At the GGA-PBEsol level, Si<sub>5</sub>C<sub>3</sub>SnGe in Cm shows a mean interatomic distance between germanium and its 4 nearest neighbouring atoms of 2.510 Å and a mean interatomic distance between tin and its 4 nearest neighbouring atoms of 2.696 Å.

According to GGA-PBEsol, ordered ZrTa<sub>0.5</sub>Nb<sub>0.5</sub>Ge in P-4m2 (remark: without LO-TO splitting) has an ω<sub>max</sub>(Γ) of 269 1/cm.

At the r²SCAN level, ordered Rb<sub>0.5</sub>Na<sub>0.5</sub>ZnP in P-3m1 shows a calculated band gap of 1.31 eV.

At the HSE level, MgLiTeI in P3m1 shows a CBM effective mass of 0.21 m_0.

According to r²SCAN, Cs<sub>2</sub>SiF<sub>6</sub> (cesium hexafluorosilicate) in Fm-3m (remark: without LO-TO splitting) has an ω<sub>max</sub>(Γ) of 726 1/cm. Measurements on it find a highest zone-centre phonon of 723 cm⁻¹ (powder, infrared absorption in Nujol mull).

According to HSE, Ir<sub>2</sub>Ru<sub>4</sub>WTa in C2/m has a ΔH<sub>f</sub> of -0.35 eV atom⁻¹.

According to HSE, CrCdF<sub>6</sub> in R-3 has a calculated band gap of 3.24 eV.

At the AM05 level, AlCu<sub>3</sub> in P6<sub>3</sub>/mmc shows an electronic density of states near the Fermi level (within about 0.2 eV) of 0.311 states/eV per atom.

According to GGA-PBEsol, FeMn<sub>5</sub> in P-62m ([11-20]–[1-100] shear strain: +2.25%) (remark: without LO-TO splitting) has an ω<sub>max</sub>(Γ) of 300 1/cm.

According to HSE, hcp hafnium in P6<sub>3</sub>/mmc (+1% biaxial strain parallel to (10-10), zero out-of-plane strain) has a lowest optical-branch frequency at the BZ center (negative for an imaginary mode) of 36.94 1/cm.

According to GGA-PBEsol, ordered In<sub>0.25</sub>Ga<sub>0.25</sub>Al<sub>0.5</sub>Sb<sub>0.75</sub>As<sub>0.25</sub> in Cm has a mean atomic volume of 28.6 Å³/atom.

According to r²SCAN, Zn3STe2 in Imm2 (remark: doubtful) has a hole effective mass (harmonic mean over directions) of 0.268 m_0.

At the SCAN+rVV10 level, KNaCdS2 in I-4m2 shows a mean atomic volume of 24.9 Å³/atom.

According to r²SCAN, Mg<sub>2</sub>SnO<sub>4</sub> (magnesium orthostannate) in Cmc2<sub>1</sub> has a lowest optical-branch frequency at the BZ center (negative for an imaginary mode) of -26.42 1/cm, an orientationally averaged electronic relative permittivity ε<sub>r</sub>,∞ of 3.508 and an isotropically averaged refractive index n(λ → ∞) of 1.873.

According to LDA, InYGe<sub>2</sub>O<sub>7</sub> in C2 (remark: doubtful: it includes the strain energy of another functional's geometry) has a ΔH<sub>f</sub> of -2.41 eV atom⁻¹.

According to LDA, Sn5Pb3Si2 in Cm has a mean atomic volume of 31.0 Å³/atom.

According to r²SCAN, Sc<sub>4</sub>As<sub>3</sub>Se in Cmmm (at the lattice parameters of Sc<sub>4</sub>As<sub>3</sub>S) has a mean nearest-neighbour distance of 2.688 Å and an average of the 6 shortest interatomic distances from the Se site of 2.744 Å.

According to HSE, ordered Mo<sub>0.5</sub>W<sub>0.5</sub>V<sub>2</sub> in F-43m has an incompressibility of 252 GPa.

At the GGA-PBEsol level, CoCa<sub>3</sub>C<sub>4</sub> in C2/m shows an incompressibility of 76 GPa.

According to GGA-PBEsol, PbCd<sub>4</sub>S<sub>4</sub>Se in R3m has a CBM effective mass of 0.21 m_0.

At the r²SCAN level, SrRu2O6 in P-31m (+1.6% biaxial strain in the (10-10) plane) (remark: without LO-TO splitting) shows an ω<sub>max</sub>(Γ) of 661 1/cm. As measured, unstrained SrRu2O6 (layered hexagonal, Ru honeycomb, P-31m) has a highest zone-centre phonon of 632.5 cm⁻¹ (powder, 300 K, polarized Raman).

According to PET-OMat-S (machine-learned potential), Ga2Al4N5P in P3m1 (+0.75% biaxial strain in the (11-20) plane) has a lowest optical-branch frequency at the BZ center (negative for an imaginary mode) of 72.83 1/cm.

At the r²SCAN level, HgW<sub>8</sub> in I4/mmm ([001] axis strained uniaxially by +2.4%) shows an electronic density of states near the Fermi level (within about 0.2 eV) of 0.706 states/eV per atom, a strain energy per atom of 9.118 meV atom⁻¹ and a uniaxial normal stress (compression negative) of 7.404 GPa.

At the r²SCAN level, BaSrCa2Ni4Si4 in I4mm shows an electronic density of states near the Fermi level (within about 0.4 eV) of 0.650 states/eV per atom, a highest zone-center phonon frequency of the computed cell of 357.9 1/cm and a formation energy referenced to the P4mm phases of BaCaNi<sub>2</sub>Si<sub>2</sub> and SrCaNi<sub>2</sub>Si<sub>2</sub> of -1.972 meV atom⁻¹.